Computed values

## Ga₁₂NiLu₄ (space group Im-3m, no. 229)
r²SCAN+rVV10 results
remark: doubtful
mean density of states in a window of roughly ±0.4 eV centred on E_F: 0.208 states/eV per atom

## Al₃Ag₂Ca₂ (space group C2/m, no. 12)
MS1 results
mean density of states in a window of roughly ±0.4 eV centred on E_F: 0.461 states/eV per atom

## Ti₅CN₄ (space group I4/mmm, no. 139), (110) surface plane, 8.4 Å film
PET-MAD-S 1.6 (machine-learned potential) results
specific surface energy: 1.4 J/m2

## VFeGa (space group I4mm), (110) surface, 6.0 Å film
DFT (PBEsol) results
work function Φ: 4.7 eV

## Zn₅Au (space group P-62m, no. 189), Al_Zn defect (next to 3 Au and 9 Zn), 20% Al
PBEsol+D3(BJ) results
mean density of states in a window of roughly ±0.4 eV centred on E_F: 0.185 states/eV per atom

## Ni₃Sr₂ (space group P-3m1, no. 164), (10-10) surface plane, 14.0 Å film
SG4 results
remark: doubtful: it includes the strain energy of another functional's geometry
specific surface energy: 1.2 J/m2

## Zn₃Rh₂Y (space group P6/mmm, no. 191), neutral V_Zn defect, 36-atom cell, from the pure elements
DFT (PBEsol) results
formation energy E_f: 2.0 eV

## MnCr2TaO8 (space group Cmmm), (010) surface, 9.6 Å film
DFT (PBEsol) results
remark: not the ground state
specific surface energy: 0.8 J/m2

## Pt₄Sc₅Mg (space group P4/mmm, no. 123), (110) surface plane, 9.4 Å film
HSE06 hybrid DFT results
calculated energy gap: 0.0 eV

## rutile-type SiO₂, Na_Si defect, 25% Na
WC results
total spin magnetic moment of the cell: 3 Bohr magnetons
max. atomic spin moment m_s: 0.545 Bohr magnetons

## MgB7 (space group Imma)
PET-OMAD-S+D3(BJ) (machine-learned potential) results
formation energy from the elements: -0.2 eV atom⁻¹

## Ni₂PtFe₃ (space group Cmmm, no. 65), (100) surface plane, 5.4 Å film
DFT-LDA results
mean density of states in a window of roughly ±0.2 eV centred on E_F: 1.026 states/eV per atom
spin polarization near the Fermi level: -54.57 %
max. atomic spin moment m_s: 3.079 Bohr magnetons

## InTi₃ (space group P4/mmm, no. 123)
HISS results
volume: 18 A^3/atom

## CaPtAs (space group P-6m2), (11-20) surface, 10.5 Å film
r²SCAN+rVV10 results
remark: doubtful: it includes the strain energy of another functional's geometry
specific surface energy: 1.2 J/m2

## Cr₂C (space group R-3m, no. 166)
r2SCAN meta-GGA results
length of lattice vector a: 2.775 Å
cell parameter along the c axis: 13.02 Å

## half-Heusler GaLiSi, (110) surface plane, 22.6 Å film
DFT (PBEsol) results
remark: doubtful
work function Φ: 4.1 eV

## MnMg₃O₄ (space group I4/mmm, no. 139), (100) surface plane, 8.5 Å film
HSE12 results
remark: not the ground state
net spin moment: 0.6 μB per atom

## MgBa₂S₂I₂ (space group I4/mmm, no. 139), (100) surface plane, 5.0 Å film
HSE06 hybrid DFT results
specific surface energy: 0.3 J/m2

## CdAg₂GeS₄ (space group Pna2₁, no. 33), Sn_Ge defect, 1 in 4
SG4 results
calculated largest gap near E_F: 0.769 eV
calculated energy gap between occupied and unoccupied states: 0.769 eV
measured: undoped CdAg2GeS4 (Pna21): band gap = 2.32 eV (UV/vis/NIR diffuse reflectance)

## Cu2PbS2Se (space group Cm)
DFT (PBEsol) results
volume: 21 A^3/atom

## SnNa₂I₄ (space group Cmmm, no. 65)
r2SCAN meta-GGA results
volume: 39 A^3/atom

## In₄NP₂As (space group Pmm2, no. 25), C_N defect, 1 in 4
BLYP results
mean density of states in a window of roughly ±0.4 eV centred on E_F: 0.178 states/eV per atom

## AlNb₄C₃ (space group P6₃/mmc, no. 194), Li_Al defect, 12.5% Li
r2SCAN meta-GGA results
length of lattice vector a: 3.142 Å
cell parameter along the c axis: 24.30 Å
avg. dopant–NN distance (12 neighbors): 3.029 Å
per-atom volume change ΔV/V_0: 0.074 %

## CdGa2HfO6 (space group P-3m1)
DFT (PBEsol) results
remark: without LO-TO splitting
maximum zone-center phonon frequency (no LO-TO splitting): 768 1/cm